Calculated properties

C18H18Cl2N2O2 (P-1), -1% biaxial strain in the (010) plane
functional: r2SCAN+D3(BJ)
theoretical minimum direct band gap: 3.124 eV

tetragonal HfMn2Zn3 (P4/mmm, tetragonal)
functional: DFT (r2SCAN)
remark: not the ground state
net magnetic moment μ: 1.23 Bohr magnetons per atom

orthorhombic ScY2Ga2N5 (Imm2, orthorhombic), using the ScIn2Ga2N5 cell parameters
functional: DFT (r2SCAN)
theoretical minimum direct band gap: 2.026 eV

cubic Sr6TaO8 (Fm-3m, cubic), -3% biaxial strain parallel to (001), zero out-of-plane strain
functional: hybrid DFT (HSE06)
electronic density of states near the Fermi level (within about 0.4 eV): 0.287 states/eV per atom

NiAs-type titanium monotelluride, 4.5 GPa
functional: r2SCAN+D3(BJ)-ATM
atomic volume: 20.0 Å³ per atom
observed: TiTe (P63/mmc) at ambient pressure: volume 20.34 Å³/atom (diffraction)

cubic copper manganite (CuMn2O4) (Fd-3m, cubic), parallel spin alignment
functional: hybrid DFT (HSE06)
net magnetic moment μ: 0.71 Bohr magnetons per atom

tetragonal AgNi2AlTe4 (I-42m, tetragonal), using the AgZn2AlTe4 cell parameters
functional: DFT (r2SCAN)
C33: 45.10 GPa
C44: 19.12 GPa
ν_VRH: 0.302
polycrystalline longitudinal sound velocity: 3.159 km s⁻¹
aggregate shear-wave velocity V_S: 1.681 km s⁻¹
Debye temperature derived from elastic moduli: 180.7 K

monoclinic Mn3Fe9NiPt2 (Cm, monoclinic)
functional: DFT (PBEsol)
remark: doubtful
electronic density of states near the Fermi level (within about 0.4 eV): 1.250 states/eV per atom
spin polarisation in the vicinity of the Fermi level: -7.65 %
maximum local spin moment: 2.527 Bohr magnetons

monoclinic FeCo2Pt3 (Cm, monoclinic)
functional: MACE-MPA-0 (machine-learned potential)
remark: doubtful; without LO-TO splitting
ω_max(Γ): 245 cm^-1

tetragonal NbFeIr2 (P4/mmm, tetragonal)
functional: DFT (r2SCAN)
remark: doubtful
E_form: -0.45 eV/atom

trigonal InAl5As4P2 (P3m1, trigonal), 2 GPa
functional: DD-r2SCANH
theoretical minimum direct band gap: 2.730 eV
optical transition energy (median): 5.507 eV

tetragonal ordered IrGa0.2Al0.8 (P4/mmm, tetragonal)
functional: DFT (r2SCAN)
electronic density of states near the Fermi level (within about 0.2 eV): 0.272 states/eV per atom